DFT results

| compound | space group | system | method | remark | result | measured |
|---|---|---|---|---|---|---|
| Br3CaCs(10-10) | P6_3/mmc, no. 194 | film 13.4 angstroms in thickness | r2SCAN | - | mean distance to the nearest neighbour 3.055 Å; distance between the film's outermost nuclei 11.38 Å; shortest distance between two atoms 2.868 Å | - |
| GeSb2Te4 | R3m, no. 160 | bismuth incorporated on the tellurium sublattice (Bi_Te) (next to 3 Sb), 1 in every 16 substituted | LDA | - | computed gap between filled and empty levels 0.000 eV | - |
| Al3AsSb2 | P3m1, no. 156 | tin incorporated on the aluminum sublattice (Sn_Al) (next to 1 As and 3 Sb), 1 in every 12 substituted | PET-OMat-S (machine-learned potential) | - | substitution energy 0.83 eV | - |
| NbO8W2 | Amm2, no. 38 | - | PBE | doubtful: the cell and its end members may not have kept one structure | energy of mixing from W3O8 and Nb3O8 in the Cmmm structure -82.45 meV/atom | - |
| NaZnP | P4/nmm | (100) surface, 10.0 Å film | PBEsol | - | ionization potential 3.81 eV | - |
| ordered GaSe0.625S0.375 | - | 2D sheet | PBEsol+D3(BJ) | - | mean electron effective mass 0.19 electron masses | - |
| alpha-Ga2O3 | R-3c, no. 167 | - | PBEsol | - | volume 9.7 Å³ per atom | Ga2O3 (C2/m): volume = 10.44 Å³/atom (273 K, diffraction) |
| ordered In0.5Al0.5P0.5Sb0.5 | P-4m2, no. 115 | sulfur incorporated on the phosphorus sublattice (S_P) (next to 4 Al), 1 in every 8 substituted | SevenNet-0 (machine-learned potential) | - | substitution energy -0.59 eV | - |